Calculated properties

Compound	Space group	Case	Theory	Remark	Volume [Å³/atom]	observed
rhombohedral ordered Mg₀.₂₅Cd₀.₅Zn₀.₂₅O	R3m, rhombohedral	-	DFT-HSE06	-	14.0	-
monoclinic ordered NaHgTe₀.₅Se₀.₅	C2/m, monoclinic	-	DFT-PBEsol	-	29.3	-
ZrPtGa2	Cmcm	-	DFT-r2SCAN	-	16.8	-
rock-salt BaTe	Fm3̄m, cubic	at 0.5 GPa	PET-OMAD-S+D3(BJ) (machine-learned potential)	-	39.4	BaTe (Fm-3m) at ambient pressure: volume = 42.62 Å³/atom (diffraction)
rhombohedral Rb₂InBiI₆	R3, rhombohedral	at 1 GPa	DFT-HSE06	-	45.8	-
rhombohedral Al₂GaP₃	R3, rhombohedral	-	GFN1-xTB (tight binding)	-	21.7	-
hexagonal TaRu₃	P6₃/mmc, hexagonal	-	vdW-DF3-opt1	-	14.4	-
tetragonal ZnRu₂B₂	P4/mbm, tetragonal	-	DFT-PBEsol	-	10.1	-
rhombohedral Ti₂AlC	R3m, rhombohedral	-	SevenNet-0 (machine-learned potential)	-	13.9	-
cubic C	Fd3̄m, cubic	-	AM05	-	5.6	volume = 5.67 Å³/atom (313 K, diffraction)
tetragonal NbWRu₆Si₄	I4/mmm, tetragonal	-0.5% uniaxial strain along [001]	mBEEF	-	12.9	-
monoclinic ordered Bi₂Se₀.₅S₁.₅Te	Pm, monoclinic	-	HSE06+D3(BJ)	-	27.6	-
tetragonal ZrPd₂Ag	I4/mmm, tetragonal	-	r2SCAN+SOC	-	16.7	-
monoclinic BaLaPd₂P₂	C2/m, monoclinic	-	HISS	-	22.6	-
tetragonal NaLiSrSiO₄	I4̄, tetragonal	-2% biaxial strain in the (001) plane	DFT-PBEsol	-	11.7	-
tetragonal ordered ZnSe₀.₈Te₀.₂	I4̄m2, tetragonal	-	HSEsol	-	23.4	-
orthorhombic Fr₂PdPtH₄	Amm2, orthorhombic	-	r2SCAN-L	-	23.0	-
Sr2OS	R-3m	-	DFT-r2SCAN	-	22.0	-
monoclinic Li₆YLuSb₄	C2/m, monoclinic	-	DFT-r2SCAN	-	21.0	-
rhombohedral ordered PbS₀.₂Se₀.₈	R3m, rhombohedral	-	DFT-HSE06	-	37.8	-
monoclinic GaSb₃SeTe₅	Pm, monoclinic	-	r2SCAN+rVV10	-	30.9	-
orthorhombic Lu₂Mn₃NiGe₄	C222, orthorhombic	-	DFT-r2SCAN	doubtful	16.9	-
rhombohedral NiSnO₃	R3c, rhombohedral	-	DFT-HSE06	not the ground state	11.0	-
hexagonal LaZnGe	P6̄m2, hexagonal	-	OFR2	-	22.5	-
orthorhombic CdSiPAs	I2₁2₁2₁, orthorhombic	-	DFT-PBEsol	-	22.2	-
WCo	Pmma	-	HISS	-	12.5	-
InTe-II	-	-	PET-OMAD-S (machine-learned potential)	-	29.0	volume = 29.22 Å³/atom (diffraction)
MgZn2Se2Te	Imm2	-	DFT-PBEsol	-	25.5	-
cubic InCuSn	F4̄3m, cubic	-	r2SCAN+rVV10	-	21.1	-
rhombohedral ScCd₃AlO₆	R3m, rhombohedral	at 4 GPa	r2SCANh	-	12.9	-
rhombohedral ordered In₀.₆Al₀.₄P₀.₂Sb₀.₈	R3m, rhombohedral	-	DFT-r2SCAN	-	30.9	-
rhombohedral ZrAs	R3m, rhombohedral	-	DFT-HSE06	-	20.2	ZrAs (P63/mmc): volume = 20.16 Å³/atom (diffraction)